First-principles data

## tetragonal LaTi4Pd2 (P4/nmm, tetragonal)
DFT (r2SCAN) results
remark: the magnetic order is undecided
largest local moment: 0.17 μ_B
spontaneous magnetization: 0.00 T
unsigned degree of spin polarisation at EF: 0.00 %
energetic preference for ferromagnetism over the lowest-lying alternative ordering: -1.5 meV per magnetic atom

## triclinic Bi2MnSnS6 (P-1, triclinic)
r2SCAN+rVV10 results
largest local moment: 4.27 μ_B
spontaneous magnetization: 0.00 T
energetic preference for ferromagnetism over the lowest-lying alternative ordering: -26 meV per magnetic atom

## orthorhombic Mn4BeGaB4 (Pmmm, orthorhombic)
DFT (r2SCAN) results
net magnetization: 0.00 μB per atom

## monoclinic La3ScGe3 (Cc, monoclinic)
DFT (r2SCAN) results
remark: the magnetic order is undecided
net magnetization: 0.09 μB per atom

## hexagonal Si3BN5 (P-62c, hexagonal)
DFT (r2SCAN) results
calculated electronic band gap: 4.22 eV

## trigonal LaMnFeCrN4 (P32, trigonal)
DFT (r2SCAN) results
net magnetization: 0.25 μB per atom

## orthorhombic Hf2Co2H (111) surface (Cmce, orthorhombic)
DFT-PBEsol results
WF: 3.75 eV

## tetragonal Mo3Mn2Ru4Zn2Al (I4/mmm, tetragonal)
DFT (r2SCAN) results
enthalpy of formation: -0.12 eV atom⁻¹

## tetragonal WO2 (tungsten dioxide) (P42/mnm, tetragonal)
r2SCAN+U results
density ρ: 10.23 g/cm3
total density of states (TDOS) at EF: 0.051 per eV per atom
expt.: WO2 (P21/c): density = 10.8 g/cm³

## monoclinic BiFe2SbO6 (Cm, monoclinic)
r2SCAN+U results
maximum altermagnetic spin splitting: 0.24 eV
mean altermagnetic spin-splitting energy ⟨ΔE⟩: 0.064 eV
energy by which the lowest altermagnetic ordering is favored over its best non-AM competitor: 8.4 meV per magnetic atom

## KBaSb (F-43m)
hybrid DFT (HSE06) results
calculated electronic band gap: 1.77 eV

## hexagonal Rh2PdSi3 (P-62m, hexagonal)
DFT (r2SCAN) results
density ρ: 7.34 g/cm3
energy relative to competing phases: 173 meV atom⁻¹
cohesive energy of the solid: 5.41 eV atom⁻¹
total density of states (TDOS) at EF: 0.43 per eV per atom

## half-Heusler LiMnAs
r2SCAN+rVV10 results
largest local moment: 4.14 μ_B
spontaneous magnetization: 0.00 T
energetic preference for ferromagnetism over the lowest-lying alternative ordering: -190 meV per magnetic atom
expt.: LiMnAs (tetragonal, antiferromagnetic, P4/nmm): ordered moment = 3.72 μB (for Mn, 1.6 K, neutron powder diffraction)

## monoclinic Ca2TiGeO6 (P21/c, monoclinic)
DFT (r2SCAN) results
density ρ: 4.58 g/cm3
energy relative to competing phases: 11 meV atom⁻¹
cohesive energy of the solid: 5.94 eV atom⁻¹

## tetragonal Dy2Mn3Si5 (P4/mnc, tetragonal)
DFT (r2SCAN) results
enthalpy of formation: -0.60 eV atom⁻¹

## trigonal Hf2PNS (P3m1, trigonal)
r2SCAN+rVV10 results
net magnetization: 0.00 μB per atom